Simulation summary

compound & symmetry & system & method & remark & result & experiment \\
\hline
Ga5InN6 & R3 & - & PBEsol & - & frequency of the lowest Γ-point optical mode (negative values denote imaginary frequencies) 120.5 cm^-1 & - \\
CoPtNi & #156 & - & PBEsol & - & mean atomic volume 12 Å³/atom & - \\
ZrMoN2 & P-6m2 & +1.5% biaxial strain in the (0001) plane, other dimensions held & r2SCAN+rVV10 & - & electronic density of states near the Fermi level (within about 0.2 eV) 0.216 states/eV per atom & - \\
NiPdGeSi & Pmn21 & - & r2SCAN & - & mean atomic volume 14 Å³/atom & - \\
W2Re & #69 & +2% (001) biaxial strain & PBEsol & - & lattice constant a 3.189 Å; b-axis length 4.528 Å; unit cell dimension c 13.04 Å; crystal density 19.54 g/cc; nearest-neighbor distance averaged over all atoms 2.686 Å; minimum first-shell coordination distance d_min of Re 2.686 Å & - \\
GdFe4Al & #191 & - & PBE+U & - & maximum spin magnetic moment on a single atom 7.070 μ_B & - \\
β-GaN & - & +1.6% uniaxial strain parallel to [001] & revPBE+D3 & - & computed minimum direct band gap 1.509 eV & unstrained GaN (cubic, F-43m): band gap 3.3 eV \\
SnCuSi2O6 & #15 & - & PBEsol & - & magnetic moment 0.1 Bohr magnetons per atom & - \\
ZrTi2N3 & Immm & +1% biaxial strain in the (001) plane, other dimensions held & PBEsol & - & electronic density of states near the Fermi level (within about 0.2 eV) 0.420 states/eV per atom; E(ε) − E(0) 4.019 meV atom⁻¹; mean in-plane normal stress in the tension-positive convention 6.462 GPa & - \\
Cd3Zn2O5 & R-3m & +1% uniaxial strain along [0001] & PBE & - & avg. transverse strain εT -0.320 % & - \\
yellow TlI & - & - & LDA & - & mean atomic volume 35 Å³/atom & volume 38.86 Å³/atom (diffraction) \\
ZrSiC2 & #156 & +0.8% (0001) biaxial strain & r2SCAN+D3(BJ)-ATM & doubtful & ε∞ (isotropic average) 12.58; isotropically averaged refractive index n(λ → ∞) 3.547 & - \\
Na4BaS2Br2 & #123 & in the Na4BaS2I2 lattice & PBEsol & - & ε∞ (isotropic average) 3.193; isotropically averaged refractive index n(λ → ∞) 1.787 & - \\
BaHfTi2O7 & #74 & at a pressure of 8 GPa & MACE-MPA-0 (machine-learned potential) & - & mean atomic volume 12 Å³/atom & - \\
SrZrO3 & #38 & - & MACE-MPA-0 (machine-learned potential) & - & mean atomic volume 15 Å³/atom & SrZrO3 (Pnma): volume 13.79 Å³/atom (diffraction) \\
TaNb5Mo6Al4 & C2 & - & r2SCAN & - & E_f -0.3 eV atom⁻¹ & - \\
La2ScLuO6 & Pm & -0.5% uniaxial strain along [001] & CHGNet 0.3.0 (machine-learned potential) & - & mean atomic volume 15 Å³/atom & - \\
SiSnGe2O8 & Cmmm & - & HSE06 & - & computed energy band gap 3.7 eV & - \\
Hf4SSe7 & #8 & +2.4% (100) biaxial strain & rev-vdW-DF2 & doubtful & electron band mass 0.55 mₑ & - \\
SrFe2PbO6 & #123 & - & LDA & - & E_f -1.9 eV atom⁻¹ & - \\
Nb3MoO8 & #65 & under biaxial strain of -3% in the (100) plane, other dimensions fixed & WC & - & computed energy band gap 0.0 eV & - \\
beta-Y2Si2O7 & - & - & PBE & - & compression modulus 138 GPa & Y2Si2O7 (γ, P21/c): bulk modulus 112 GPa (ceramic) \\
ScCu2 & #139 & under biaxial strain of +1.6% in the (001) plane, other dimensions fixed & PBE & - & nearest-neighbor distance averaged over all atoms 2.730 Å; minimum first-shell coordination distance d_min of Sc 2.750 Å; distance from Sc to its farthest first-shell neighbor 2.780 Å & - \\
In3GaTeSe3 & #156 & at a pressure of 2 GPa & PET-OMat-S+D3(BJ) (machine-learned potential) & without LO-TO splitting & highest optical phonon frequency at Γ 257 cm^-1 & - \\